{"formula": "Al2GaP3", "sg": "Cc", "xc": "GFN1-xTB (tight binding)", "volume [Å³/atom]": 21.8}
{"formula": "Mo2S6W", "sg": "Cm", "case": "(001)-plane biaxial strain: +1.5%", "xc": "GFN1-xTB (tight binding)", "hole mass (harmonic mean over directions) [m_e]": 0.851, "energy relative to the unstrained cell [meV/atom]": 4.877, "mean in-plane stress, positive in tension [GPa]": 2.938}
{"formula": "half-Heusler FeSbTa", "case": "(001)-plane biaxial strain: +0.5%", "xc": "PBEsol", "calculated band gap [eV]": 0.84, "measured": "unstrained FeSbTa (F-43m): band gap 0.53 eV (room-temperature FTIR reflectance)"}
{"formula": "Ba3O9Ti2Zr", "sg": "Pmm2", "case": "-1% [001] uniaxial strain", "xc": "HSE06", "calculated band gap [eV]": 3.62}
{"formula": "silver copper sulfide (AgCuS)", "sg": "Cmcm", "case": "(001)-plane biaxial strain: -1.5%", "xc": "PET-OMat-S (machine-learned potential)", "energy relative to the unstrained cell [meV/atom]": 3.714, "mean in-plane stress, positive in tension [GPa]": -2.170}
{"formula": "V2AlGaO6", "sg": "R3", "xc": "PBEsol", "formation energy [eV/atom]": -2.40}
{"formula": "Al2O6SrZr", "sg": "R32", "xc": "MACE-MPA-0 (machine-learned potential)", "remark": "without LO-TO splitting", "highest zone-center phonon frequency [cm-1]": 766}
{"formula": "Fe2Ni3Pt3", "sg": "P4mm", "case": "(001)-plane biaxial strain: -1%", "xc": "PBEsol", "density of states within about 0.2 eV of the Fermi level [states/eV per atom]": 0.907, "spin polarisation near the Fermi level [%]": -56.78, "largest spin moment on one atom [μB]": 3.011, "energy relative to the unstrained cell [meV/atom]": 2.478, "mean in-plane stress, positive in tension [GPa]": -3.155}
{"formula": "CdMgS3Zn", "sg": "P3m1", "xc": "HSE06@PBE", "calculated smallest direct gap [eV]": 2.352}
{"formula": "β-Si3N4", "sg": "P63/m", "case": "started as P63", "xc": "LDA", "calculated band gap [eV]": 4.14, "measured": "Si3N4 (amorphous): band gap 5.0 eV (298 K)"}
{"formula": "In7NP3As3", "sg": "Imm2", "case": "-0.75% biaxial strain in the (001) plane", "xc": "GFN1-xTB (tight binding)", "energy relative to the unstrained cell [meV/atom]": 0.618, "mean in-plane stress, positive in tension [GPa]": -0.510}
{"formula": "CoFe3NiPd", "sg": "P4mm", "xc": "EAM (force field)", "remark": "doubtful: it relaxed to a cell whose proportions differ from the given one's by over 8%", "volume [Å³/atom]": 12.0}
{"formula": "Co8Mo3Ti", "sg": "P-4m2", "xc": "PBEsol", "formation energy [eV/atom]": -0.08}
{"formula": "B32 InNa", "xc": "PBEsol", "lowest optical phonon at the zone centre (negative if imaginary) [cm⁻¹]": 102.9}
{"formula": "β-H2NiO2", "xc": "r2SCAN+rVV10", "volume [Å³/atom]": 7.4, "measured": "volume 7.80 Å³/atom (293 K, diffraction)"}
{"formula": "t-hafnia", "case": "(001)-plane biaxial strain: -3%", "xc": "PBE", "volume [Å³/atom]": 10.7, "measured": "unstrained HfO2 (P21/c): volume 11.53 Å³/atom (diffraction)"}